DFT results

RbBiSF2 (space group C2/m) was studied in r2SCAN+rVV10, where its volume equals 22.2 Å³ per atom. Within r²SCAN, CuAu-type CuGaTe2 is found to have a volume of 27.3 Å³ per atom. Within r²SCAN, YTh2Sb2Te (space group P3m1, No. 156) is found to have a volume of 31.4 Å³ per atom. Within r2SCAN+rVV10, Y2NiPo6 (space group Amm2, No. 38) is found to have a volume of 30.1 Å³ per atom. Within r2SCAN+rVV10, CdSb2S3Br2 (space group P-3m1) is found to have a volume of 26.1 Å³ per atom. YSnAs2 (space group R-3m, No. 166) was studied in r2SCAN+rVV10, where its volume equals 24.4 Å³ per atom. Within HSE, BaCN2 (space group R-3m, No. 166) is found to have a volume of 20.4 Å³ per atom. MoTcZn (space group P4/mmm, No. 123) (spin polarization neglected) was studied in r²SCAN, where its volume equals 14.6 Å³ per atom. Within r²SCAN, LaAgNb4O12 (space group Pm, No. 6) is found to have a volume of 13.6 Å³ per atom. nickelphosphide (Ni3P) was studied in r²SCAN, where its volume equals 10.6 Å³ per atom. When it is measured, the volume is 10.98 Å³/atom (diffraction). Within r2SCAN+rVV10, NaGaS2 (space group I4/mcm, No. 140) is found to have a volume of 19.7 Å³ per atom. Within r²SCAN, Ac3RhIr2Sn3 (space group P-62m, No. 189) is found to have a volume of 24.7 Å³ per atom. ZnAl (space group P4/nmm) was studied in GGA-PBEsol, where its volume equals 15.2 Å³ per atom. Hg5Al (space group P63/mmc) was studied in r²SCAN, where its volume equals 24.6 Å³ per atom. monoclinic AlNbO4 (space group C2/m) was studied in r²SCAN, where its volume equals 11.8 Å³ per atom. BaGe3 (space group Pm-3m) was studied in GGA-PBEsol, where its volume equals 23.4 Å³ per atom. Within r²SCAN, Ca2TaN3 (space group C2/m, No. 12) is found to have a volume of 12.8 Å³ per atom. Li3Al2 (space group P63/mmc, No. 194) was studied in r2SCAN+rVV10, where its volume equals 18.2 Å³ per atom. Within r²SCAN, Hf2S (space group P63/mmc, No. 194) is found to have a volume of 19.4 Å³ per atom. Within r2SCAN+rVV10, ullmannite (NiSbS) is found to have a volume of 17.2 Å³ per atom. As measured, it has a volume of 17.41 Å³/atom (diffraction). Rb5LiMoO6 (space group P-4m2) (no spin) was studied in r²SCAN, where its volume equals 25.3 Å³ per atom. Na5AuSb2 (space group R-3m, No. 166) was studied in r2SCAN+rVV10, where its volume equals 26.8 Å³ per atom. Within r²SCAN, BaSr2Cu6Al3 (space group P-3m1, No. 164) is found to have a volume of 21.7 Å³ per atom. CaMg2Pd2 (space group I4/mmm, No. 139) was studied in r²SCAN, where its volume equals 20.9 Å³ per atom.